Calculated properties

Sc2SnHfO6 [R-3], pressurized to 3 GPa
functional: r²SCAN
calculated smallest direct gap: 2.869 eV

TiPtS2Se2 [P2/m]
functional: GGA-PBEsol
remark: doubtful: the gap is so narrow that the bands may be crossed or inverted
calculated smallest direct gap: 0.254 eV

cubic HfO2 [Fm-3m]
functional: GW (G0W0@PBE)
calculated smallest direct gap: 5.208 eV
experiment: HfO2 (phase not stated): smallest direct gap 5.9 eV

HfZr3O8 [P-4m2], under uniaxial strain of +2% in the [110] direction, other dimensions fixed
functional: GGA-PBE
calculated smallest direct gap: 4.096 eV

Cs2Al2SO3 [R-3m]
functional: WC
calculated smallest direct gap: 3.410 eV

B2 RbCl, (110) biaxial strain, ε = +1.2%
functional: RPBE
calculated smallest direct gap: 4.626 eV
experiment: unstrained RbCl (rock salt, Fm-3m): band gap 8.5 eV (mostly low-temperature values)

ScInN2 [C2/m], +2.25% [001]/[010] shear strain
functional: optB88-vdW
calculated smallest direct gap: 1.492 eV

Pb6SiO8 [P63mc]
functional: LDA
calculated smallest direct gap: 2.284 eV

CdSnO2 [P4/nmm]
functional: r²SCAN
calculated smallest direct gap: 1.542 eV

CaAl2HfO6 [P4/mmm]
functional: r²SCAN
calculated smallest direct gap: 3.345 eV

Cd3Hg2S3Se2 [R3m], -1.5% equibiaxial strain in (0001), other strain components zero
functional: HSE06+D3(BJ)
calculated smallest direct gap: 0.658 eV

polar orthorhombic ZrO2
functional: GGA-PBE
calculated smallest direct gap: 3.979 eV
experiment: ZrO2 (monoclinic, P21/c): smallest direct gap 5.3 eV (electron energy loss spectroscopy)

NaCl-type LiH
functional: GW (G0W0@PBE)
calculated smallest direct gap: 4.851 eV

MgZnSe2 [P-4m2], +1% biaxial strain in the (100) plane
functional: LAK
calculated smallest direct gap: 2.636 eV

wurtzite ZnTe [P63mc]
functional: B3LYP
calculated smallest direct gap: 2.582 eV
experiment: ZnTe (P63mc): band gap 2.3 eV (nanostructure, micro-photoluminescence of single nanowires at room temperature)

BaSrTi2O6 [P4/mmm], +4.5% [110]/[001] shear strain
functional: HSE
calculated smallest direct gap: 3.361 eV
experiment: BaSrTi2O6 (alloy, Pm-3m): smallest direct gap 3.96 eV (film, optical transmittance)

W2MoS6, sheet, +4.8% uniaxial strain along a shortest lattice vector, other dimensions held
functional: HSE03
calculated smallest direct gap: 1.917 eV

ferroelectric LiNbO3, [0001] axis strained uniaxially by +1.6%
functional: HSE06@PBE
calculated smallest direct gap: 5.457 eV
experiment: unstrained LiNbO3 (R3c): smallest direct gap 4.12 eV (optical absorption)

alpha-TeO2, (001) biaxial strain, ε = +0.8%
functional: GGA-PBE
calculated smallest direct gap: 2.842 eV
experiment: unstrained TeO2 (alpha-TeO2 (paratellurite), P41212): smallest direct gap 3.79 eV (powder, diffuse reflectance spectroscopy)

Cd2HgS3 [P3m1]
functional: GGA-PBE
calculated smallest direct gap: 0.328 eV

K2Ag2SeTe [P4mm]
functional: HSE
calculated smallest direct gap: 1.253 eV

zinc-blende CdSe
functional: vdW-DF-cx
calculated smallest direct gap: 0.649 eV
experiment: band gap 1.7 eV (sphalerite, 300 K, direct)

PbTiO3 [R32], constrained to the PbSnO3 lattice
functional: HSE
calculated smallest direct gap: 1.628 eV

MgSn4O5 [P63mc]
functional: HSE06@PBE
calculated smallest direct gap: 1.427 eV